Computed values

compound, space group, case, measured, method, remark, atomic volume [A^3/atom]
CaHfO3, R-3, -, -, MACE-MPA-0 (machine-learned potential), -, 13.8
monoclinic Li2LaYTe4, P2/m, -, -, r²SCAN, -, 30.6
rhombohedral Ga5N2PAs2, R3m, -, -, HSE03, -, 17.6
AlB2-type ScB2, P6/mmm, +3% uniaxial strain along [0001], unstrained ScB2 (P6/mmm): volume = 10.08 Å³/atom (diffraction), r²SCAN, -, 10.3
ScGa2Al3, P-4m2, -, -, HISS, -, 18.0
trigonal CrTiSi2C4, P3m1, -, -, r²SCAN, -, 11.2
pyrochlore Lu2V2O7, Fd-3m, at 3 GPa, -, MACE-MPA-0 (machine-learned potential), -, 11.1
Si, P21/m, at 8 GPa, "Si (Fd-3m) at ambient pressure: volume = 20.02 Å³/atom (298 K, diffraction)", PBEsol, -, 19.0
NbW3, Immm, -, -, rev-vdW-DF2, -, 16.3
cubic MgPdCuGa, F-43m, -, -, HSE06, -, 14.7
α-Li2O, -, under uniaxial strain of -1% in the [001] direction, unstrained Li2O (Fm-3m): volume = 8.19 Å³/atom (diffraction), rigid-ion Morse (force field), -, 8.2
trigonal SrCuO6I, P312, under uniaxial strain of -0.75% in the [1-100] direction, -, PBEsol, -, 13.6
tetragonal Ti2CuPd5, I4/mmm, -, -, EAM (force field), -, 15.4
33R-SiC, R3m, under biaxial strain of +1% in the (11-20) plane, unstrained SiC (P3m1): volume = 10.33 Å³/atom (diffraction), PBEsol, -, 10.5
orthorhombic LaGaO3, -, -, volume = 11.74 Å³/atom (diffraction), r2SCAN-L, doubtful: the cell isn't fully relaxed, 11.9
tetragonal RhCu, P4mm, -, -, PBEsol, -, 12.6
L21-TiNi2Al, -, -, -, EAM (force field), -, 13.9
tetragonal CsAgMgTe2, I-4m2, -, -, PET-OMat-S+D3(BJ) (machine-learned potential), -, 32.3
triclinic BaCu2TiO3Se, P1, -, -, r²SCAN, -, 17.2
WV2S2Se4, Cm, -, -, rVV10, -, 20.0
orthorhombic Ti3TaNb2W3Al3, Imm2, under biaxial strain of +1% in the (001) plane, -, HISS+SOC, -, 16.4
trigonal InAl3Sb4, P3m1, -, -, PBE0, -, 30.6
orthorhombic SnSi3O8, Cmmm, -, -, rVV10, -, 9.2
tetragonal Mo2Si, I4/mmm, -, -, r²SCAN, -, 14.4